First-principles data

DFT-PBE gives a (110) surface slab of tin (Sn) (about 10 Å thick) a density of electronic states g(E) within roughly 0.2 eV on either side of the Fermi level of 0.558 states/eV per atom. DFT-HSE06 predicts that an ultrathin sheet of Ge3H (with Br for the outermost H) has an electron affinity χ of 4.9 eV. DFT-HSE06 gives the (110) surface of rock-salt AgCl (space group Fm-3m) (15.4 Å film) an electron affinity χ of 4.1 eV. As measured, AgCl (Fm-3m) has an electron affinity of 3 eV. DFT-PBEsol predicts that the (11-20) surface of NaBiS2 (space group R-3m) (8.0 Å film) has an electron affinity χ of 3.0 eV. PET-OMat-S (machine-learned potential) gives the (11-20) facet of nickeline (nickel arsenide) (3.6 Å film) a specific surface energy of 0.6 J/m2. optB88-vdW predicts that the (110) facet of lithium antimonide (Li3Sb) (space group Fm-3m) (4.6 Å film) has an ionization energy of 3.7 eV. In the lab, Li3Sb (α, Na3As type, P63/mmc) shows an ionisation energy of 3.9 eV (photoemissive threshold). DFT-PBE gives the (010) surface of SnSi2Ge3 (space group Imm2) (6.1 Å film, hydrogen-capped) an electron affinity χ of 3.3 eV. DFT-r2SCAN predicts that the point defect Bi_Cd in CdPb2S2Se (space group P3m1) (1 in 4) has a theoretical max. energy gap near E_F of 0.866 eV and a theoretical electronic gap between occupied and empty levels of 0.000 eV. SevenNet-l3i5 (machine-learned potential) predicts that the rock-salt titanium mononitride (001) surface (18.9 Å film) has a specific surface energy of 1.6 J/m2. HSE06@PBE predicts that the (110) surface of chalcopyrite ZnSnP2 (space group I-42d) (6.0 Å film) has an ionization energy of 5.6 eV. In experiments on ZnSnP2 (I-42d), the ionisation energy is 5.2 eV. DFT (LDA) predicts that the rock-salt zirconium mononitride (001) surface (11.5 Å film) has a work function φ of 2.7 eV. Experiment gives ZrN (Fm-3m) a work function of 3.9 eV. DFT-PBEsol gives the (100) surface of V2SeS (space group Pmmn) (9.6 Å film) a density of electronic states g(E) within roughly 0.2 eV on either side of the Fermi level of 1.002 states/eV per atom. vdW-DF-cx gives ordered Zn2Sn0.5Si0.5O4 (space group F-43m) (remark: doubtful) a directional harmonic mean hole mass ⟨1/m_h*⟩⁻¹ of 2.362 m0. DFT-PBE predicts that HfZr2Ni3Sn3 (space group Imm2) has a directional harmonic mean hole mass ⟨1/m_h*⟩⁻¹ of 0.597 m0. PET-MAD-S 1.6 (machine-learned potential) gives AlSbZr2 (space group Pmn2_1) a bulk modulus of 107 GPa. DFT-PBE gives ordered Ba0.5Sr0.5TiO3 (space group Fm-3m) a ΔE_f of -3.1 eV/atom. LAK predicts that the neutral point defect V_Hf in ordered Hf0.5Ti0.5NbSi2 (space group R3m) (32-atom cell) has a density of electronic states g(E) within roughly 0.4 eV on either side of the Fermi level of 0.505 states/eV per atom. DFT-r2SCAN gives the (11-20) surface of SbAs (space group R3m) (14.2 Å film) a mean nearest-neighbor separation of 2.632 Å, a film thickness t from the outermost nuclear positions of 11.96 Å and a closest atom–atom distance of 2.571 Å. PBE0 gives the neutral point defect V_Mg (next to 4 Te) in ordered Cd0.25Mg0.75Se0.25Te0.75 (space group Pmm2) (32-atom cell) a theoretical max. energy gap near E_F of 1.758 eV, a theoretical electronic gap between occupied and empty levels of 0.843 eV and a maximum site-projected spin moment of 0.321 μB. DFT-PBE predicts that the AlInS4Zn (11-20) surface (space group R3m) (4.0 Å film) has a mean nearest-neighbor separation of 2.350 Å, a film thickness t from the outermost nuclear positions of 2.597 Å and a closest atom–atom distance of 2.229 Å. PW91 gives the neutral point defect Ti_Zr in ordered Ti0.5Zr0.5N (space group R-3m) (28-atom cell) a density of electronic states g(E) within roughly 0.4 eV on either side of the Fermi level of 0.423 states/eV per atom. DFT-PBEsol gives ordered In0.5Al1.5O3 (space group R3) a C44 of 104.2 GPa, a Poisson's ratio ν_H in the Hill approximation of 0.270, a polycrystalline longitudinal sound velocity of 8.483 km s⁻¹, a transverse acoustic velocity v_T in polycrystalline form of 4.762 km s⁻¹ and a θ_D from elastic constants of 745.7 K. DFT-PBE gives AlAs3Ga2MgMn6 (space group P-6m2) an average volume per atom of 14 Å^3/atom. DFT-PBE predicts that the dhcp potassium metal (10-10) surface (16.3 Å film) has a work function φ of 2.4 eV. In experiments on K (phase not stated), the work function is 2.3 eV (polycrystal, preferred literature value). RPBE predicts that the monoclinic hafnium dioxide (001) surface (space group P2_1/c) (5.2 Å film) has a theoretical bandgap energy of 4.4 eV. As measured, bulk HfO2 (monoclinic, P21/c) has a band gap of 5.7 eV. HSEsol gives the GeN2OSi (100) surface (space group P2_1) (19.2 Å film) a theoretical bandgap energy of 4.5 eV. DFT-r2SCAN gives the (001) surface of W3Mo2 (space group C2/m) (10.0 Å film) a specific surface energy of 3.5 J/m2. DFT-PBEsol gives CsCl-type ruthenium aluminide a density of electronic states g(E) within roughly 0.4 eV on either side of the Fermi level of 0.755 states/eV per atom. DFT-PBE predicts that the neutral point defect V_Si (site 4 of 5) in ordered W0.75Mo0.25Ge0.25Si1.75 (space group Pmm2) (24-atom cell, from the pure elements) (remark: doubtful: it includes the strain energy of another functional's geometry) has an E_f of 2.6 eV. DFT (LDA) predicts that the GeSiTa (010) surface (space group Fdd2) (6.5 Å film) has a density of electronic states g(E) within roughly 0.2 eV on either side of the Fermi level of 0.713 states/eV per atom. DFT-PBEsol gives the (101) surface of ThCr2Si2-type LaCo2P2 (space group I4/mmm) (7.1 Å film) a specific surface energy of 1.5 J/m2. PET-MAD-S 1.6 (machine-learned potential) predicts that WMoN2 (space group P3m1) has a bulk modulus of 295 GPa.